TiNiSi4 (space group P4/mmm) by r²SCAN => formation energy -0.36 eV/atom
AlB2-type MnB2, Fe_Mn, sublattice concentration 1/8 by PBE => substitution energy 0.74 eV
ordered Sr0.5Ba0.5H2 (space group P4/mmm), (1 0 1) facet, 14.1 Å thick film by PBE => surface energy 0.25 J/m2
ordered Sn0.5Ge0.5HfO3, 2D slab by PBEsol (remark: doubtful) => ionization potential 5.91 eV
YTaO4 (space group I-4m2), (100) surface, 4.0 Å film by PBE => mean distance to the nearest neighbour 1.969 Å, distance between the film's outermost nuclei 3.101 Å, shortest distance between two atoms 1.835 Å
Ga6P5As (space group C2), (1 0 0) facet, 5.9 Å thick film by MACE-MPA-0 (machine-learned potential) => surface energy 0.75 J/m2
ordered AlAs0.5Sb0.5 (space group R3m), (11-20) facet, 6.3 Å thick film by optB88-vdW => ionization potential 5.28 eV
ordered LiZnAs0.75P0.25 (space group P-43m) by HSEsol => calculated band gap 1.46 eV
Mg3Ni20B6 (space group Fm-3m), Co_Ni (14-fold site), sublattice concentration 1/20 by LDA => net spin moment of the cell 1.236 μB, largest spin moment on one atom 0.827 μB
Tl4Al4P4Sb3As (space group P3m1) by r²SCAN => volume 27.2 Å³/atom
Pb5S3SeTe (space group R3m), (11-20) surface, 4.3 Å film by HSEsol => calculated band gap 2.08 eV
Li2SnN2 (space group P-3m1), (10-11) surface, 10.1 Å film by revTPSS => ionization potential 3.82 eV
HfPt2Se5Te (space group Cm) by PET-OMAD-S (machine-learned potential) (remark: doubtful: it includes the strain energy of another functional's geometry) => formation energy -0.61 eV/atom
VMoH (space group Cm), (0 1 0) facet, 4.7 Å thick film by r²SCAN (remark: doubtful: it includes the strain energy of another functional's geometry) => surface energy 2.79 J/m2
RbSn2AsBr2 (space group P-6m2), Rb_i (q = 0), 24-atom cell, μ_i = μ_i(pure element) by PBEsol => formation energy -0.71 eV
SnSeO4 (space group Pnma), Fe_Sn, sublattice concentration 1/4 by HSEsol => calculated gap between filled and empty levels 2.814 eV, net spin moment of the cell 4 μB, largest spin moment on one atom 3.295 μB
monoclinic InGaO3 (space group C2/m) by PBEsol => lattice constant a 12.97 Å, lattice constant b 3.227 Å, lattice constant c 6.008 Å, density 6.274 g/cm³, mean distance to the nearest neighbour 1.903 Å, β of the conventional cell 101.8 °
MoPI (space group P63mc) by r²SCAN (remark: doubtful: it includes the strain energy of another functional's geometry) => formation energy 0.00 eV/atom
GeAsSe (space group Pnna), sheet, 2 layers by HSE06@PBE => electron affinity 3.57 eV
InAl4Sb5 (space group R3m) by LDA => calculated band gap 0.80 eV
Hg5Se2Te3 (space group C2), (100) surface, 15.4 Å film by PBE => ionization potential 5.43 eV
YScCu2 (space group P4/mmm) by AM05 => volume 18.2 Å³/atom
NiCu2 (space group Immm), (0 1 0) facet, 3.5 Å thick film by PBEsol => density of states within about 0.2 eV of the Fermi level 1.039 states/eV per atom
PtNiGeSi (space group P4mm), (1 1 0) facet, 7.1 Å thick film by revPBE => work function 4.57 eV
MgZn2O3 (space group P-3m1), neutral Mg-on-Zn antisite, under +3% of biaxial strain in the (0001) plane ({111} on the underlying cubic axes), 24-atom cell by HSE06@PBE => calculated widest gap near the Fermi level 3.719 eV, calculated gap between filled and empty levels 3.719 eV [expt.: MgZn2O3 (alloy, P63mc): band gap 3.99 eV (film, optical transmission)]
In (space group P63/mmc), (0001) facet, 5.4 Å thick film by PBEsol => density of states within about 0.2 eV of the Fermi level 0.667 states/eV per atom
ordered GaP0.4As0.6 (space group R3m), (11-20) facet, 4.0 Å thick film by r²SCAN => calculated smallest direct gap 2.172 eV [expt.: bulk GaP0.4As0.6 (alloy, F-43m): band gap 1.91 eV (300 K)]
Fe2O3 (space group R-3c) by r2SCAN+rVV10 (remark: doubtful: it includes the strain energy of another functional's geometry) => formation energy -1.38 eV/atom [expt.: formation enthalpy -196.5 kcal/mol, or -1.7042 eV/atom (α, 298 K)]
w-AlN, (10-10) facet, 13.5 Å thick film by PBEsol+D3(BJ) (remark: doubtful: it includes the strain energy of another functional's geometry) => surface energy 2.95 J/m2
Mg3Al4 (space group C2/m), Zn_Al (next to 6 Al and 6 Mg), x_Zn = 8.33% by r²SCAN (remark: doubtful: the cells may differ in a second way, such as a distortion that only some of them made, so their differences needn't come from the stated change) => density of states within about 0.4 eV of the Fermi level 0.369 states/eV per atom
ordered Hf0.75Ti0.25N (space group Pm-3m), V_N (q = 0) (next to 4 Hf and 2 Ti), 32-atom cell, μ_i = μ_i(pure element) by r²SCAN => formation energy 3.54 eV
Cd5SeTe4 (space group R3m), Sb substituting for Te (site 1 of 4), 25% Sb by PBE+D3(BJ) (remark: doubtful) => net spin moment of the cell 0.129 μB, largest spin moment on one atom 0.039 μB